compound; symmetry; case; expt.; method; remark; result
rhombohedral KNbO3; R3m; -; KNbO3 (P4mm): volume = 12.98 Å³/atom (diffraction); DFT (PBE); -; volume 13.4 Å³ per atom
ZrTaSi₄ (zirconium tantalum silicide); F222; -; -; DFT (PBEsol); -; density of states within about 0.2 eV of the Fermi level 0.218 states/eV per atom
Sr2HfZrO6; Pmna; -; -; SevenNet-l3i5 (machine-learned potential); -; formation energy -3.32 eV per atom
titanium orthosilicate; Cmmm; +1.6% (001) biaxial strain, out-of-plane dimension fixed; -; rigid-ion Morse (force field); -; "energy relative to the unstrained cell 8.212 meV/atom; mean in-plane stress, positive in tension 8.334 GPa"
Ag2CuSn; P3m1; -; -; WC; doubtful; mean Fermi velocity 9.214 10⁵ m/s
In-Ga compound In₅Ga₃; Pmmm; under +4.5% shear between [001] and [010]; -; DFT (PBEsol); doubtful; "density of states within about 0.2 eV of the Fermi level 0.407 states/eV per atom; energy relative to the unstrained cell 0.256 meV/atom"
C54 titanium disilicide; Fddd; +0.75% strain applied along the [100] axis; unstrained TiSi2 (Fddd): volume = 14.14 Å³/atom (diffraction); DFT (PBE); -; volume 14.3 Å³ per atom
VMoSi (vanadium molybdenum silicide); P6̄2m; 3 GPa; -; r2SCAN meta-GGA; -; calculated band gap 0.00 eV
InGaN₂ (indium gallium nitride); P3m1; (0001)-plane biaxial strain: +2%; -; SevenNet-l3i5 (machine-learned potential); -; lowest optical phonon at the zone centre (negative if imaginary) 110.6 cm⁻¹
ZrTiGe₂ (zirconium titanium germanide); Pmma; (001)-plane biaxial strain: -1%; -; DFT (PBEsol); -; "longest distance from Ti to its first shell of neighbours 3.138 Å; strain normal to the (001) plane 1.147 %"
Al₅NP₂As₂; R3m; -; -; CHGNet 0.3.0 (machine-learned potential); -; volume 19.5 Å³ per atom
Ta-Mo-Ir-Co compound TaMoIr₃Co₃; Amm2; -; -; MACE-MPA-0 (machine-learned potential); -; formation energy -0.29 eV per atom
InSnTe2; P4/mmm; -1% biaxial strain in the (001) plane; -; WC; doubtful; density of states within about 0.2 eV of the Fermi level 0.408 states/eV per atom
Pb2ZrHfO6; P4mm; -; -; MACE-MPA-0 (machine-learned potential); -; volume 14.9 Å³ per atom
HZO; P4̄m2; +2.4% (001) biaxial strain, out-of-plane dimension fixed; -; DFT-LDA; -; "mean distance to the nearest neighbour 2.080 Å; shortest distance from Hf to its first shell of neighbours 2.077 Å; longest distance from Hf to its first shell of neighbours 2.376 Å"
BaPbH₆ (barium lead hydride); R3̄m; -; -; DFT (PBEsol); -; "lattice constant a 7.219 Å; lattice constant c 6.942 Å; density 5.574 g/cm³; mean distance to the nearest neighbour 2.042 Å; shortest distance from Ba to its first shell of neighbours 2.652 Å; longest distance from Ba to its first shell of neighbours 2.704 Å"